Calculated properties

[r2SCAN+rVV10] MnWSiS₆ (Pc): largest atom-resolved magnetic moment = 2.79 Bohr magnetons, μ_0M_s = 0.00 T, E(lowest non-FM order) − E(FM) = -39 meV per magnetic atom
[r2SCAN meta-GGA] CaSiO2 (P-1): ρ_calc = 3.05 g/cm^3, signed distance to the hull of all other phases (positive above) = 100 meV atom⁻¹, cohesive energy (E_coh) = 5.92 eV atom⁻¹
[r2SCAN+rVV10] B4CN4 (Cm): average volume per atom = 9 Å^3/atom
[HSE06 hybrid DFT] NaYbSiO4 (Pnma): calculated smallest valence-to-conduction band separation at the same k-point = 4.88 eV
[r2SCAN meta-GGA] boron nitride (Amm2): ΔEf = -1.3 eV atom⁻¹; vs observed: BN (hexagonal, P63/mmc): formation enthalpy = -254.4 kJ/mol (298 K)
[r2SCAN meta-GGA] WReFeB₆ (Pnma): calculated band-gap energy = 0.0 eV
[r2SCAN meta-GGA] Sc₂BiTe (Pbcm): shear modulus of elasticity = 39 GPa, Young's modulus (Y) = 98 GPa
[r2SCAN meta-GGA] MgVCrCuZnSn (P1) (remark: the magnetic order is undecided): largest atom-resolved magnetic moment = 3.14 Bohr magnetons, μ_0M_s = 0.00 T, absolute value of the spin polarization at EF = 0.00 %, E(lowest non-FM order) − E(FM) = -308 meV per magnetic atom
[G0W0 with the Wannier-Mott model (from r2SCAN)] rhombohedral cesium germanium bromide (R3m) (remark: with the binding by the Wannier-Mott model): calculated optical bandgap at the G0W0/BSE level = 2.16 eV
[r2SCAN meta-GGA] Cu11O8(AsO4)2 (P-1): average volume per atom = 11 Å^3/atom
[r2SCAN meta-GGA] CaZnUO₅ (P2₁/m): ΔEf = -3.0 eV atom⁻¹
[r2SCAN+U] CuBeO₂ (P4₂/mmc): largest atom-resolved magnetic moment = 0.65 Bohr magnetons, μ_0M_s = 0.00 T, E(lowest non-FM order) − E(FM) = -11 meV per magnetic atom
[r2SCAN meta-GGA] ZrW₄B₅ (Cmcm): ΔEf = -0.5 eV atom⁻¹
[rev-vdW-DF2] LiSn₂As₂ (P3̄m1): magnetization M = 0.0 Bohr magnetons per atom
[r2SCAN meta-GGA] YNiZn₄ (Cccm): ΔEf = -0.4 eV atom⁻¹
[HSE06 hybrid DFT] scandium oxide (R3̄c): calculated band-gap energy = 6.0 eV; vs observed: Sc2O3 (Ia-3): band gap = 6.3 eV
[r2SCAN meta-GGA] L21 Mn₂TiAl: ΔEf = -0.3 eV atom⁻¹
[r2SCAN meta-GGA] Nb₂Mn₂Al (C2/m): largest atom-resolved magnetic moment = 3.00 Bohr magnetons, μ_0M_s = 0.00 T, absolute value of the spin polarization at EF = 0.00 %, E(lowest non-FM order) − E(FM) = -159 meV per magnetic atom
[r2SCAN meta-GGA] Ba₃H₄ (P6₃/mcm): ΔEf = -0.5 eV atom⁻¹
[r2SCAN meta-GGA] CeRe₄Al₂ (Cmmm): calculated band-gap energy = 0.0 eV
[r2SCAN meta-GGA] MnScN₂ (Pmmn): magnetization M = 0.0 Bohr magnetons per atom
[r2SCAN meta-GGA] TiFeRh₂ (Fm3̄m): average volume per atom = 14 Å^3/atom
[r2SCAN meta-GGA] Cs5BaMg6Mn6Bi12 (Pmmm): magnetization M = 0.8 Bohr magnetons per atom
[r2SCAN+rVV10] Li₁₁MgFe₁₂Se₁₂S₁₂ (C2): ΔEf = -0.8 eV atom⁻¹
[rev-vdW-DF2] silicon telluride (P1): ρ_calc = 4.37 g/cm^3, signed distance to the hull of all other phases (positive above) = 12 meV atom⁻¹; vs observed: Si2Te3 (hexagonal, P-31c): density = 4.5 g/cm³
[r2SCAN meta-GGA] CuGe₂O₅ (Pmma): calculated band-gap energy = 1.9 eV
[r2SCAN+rVV10] Cu₂Hg₂SiSe₅ (C2): ρ_calc = 6.76 g/cm^3, signed distance to the hull of all other phases (positive above) = 16 meV atom⁻¹, cohesive energy (E_coh) = 3.11 eV atom⁻¹
[r2SCAN meta-GGA] Ba₃HfSe₅ (C2/m): ΔEf = -2.1 eV atom⁻¹
[r2SCAN meta-GGA] V3Rh2 (I4/mmm): average volume per atom = 14 Å^3/atom
[r2SCAN meta-GGA] NdTi5Sb (P21/m) (remark: 4f moments left out): largest atom-resolved magnetic moment = 1.15 Bohr magnetons, μ_0M_s = 0.02 T, absolute value of the spin polarization at EF = 10 %
[HSE06 hybrid DFT] ZnV₃O₄ (Pm3̄m): average volume per atom = 10 Å^3/atom
[HSE06 hybrid DFT] BiTiOsO₆ (Pna2₁): magnetization M = 0.0 Bohr magnetons per atom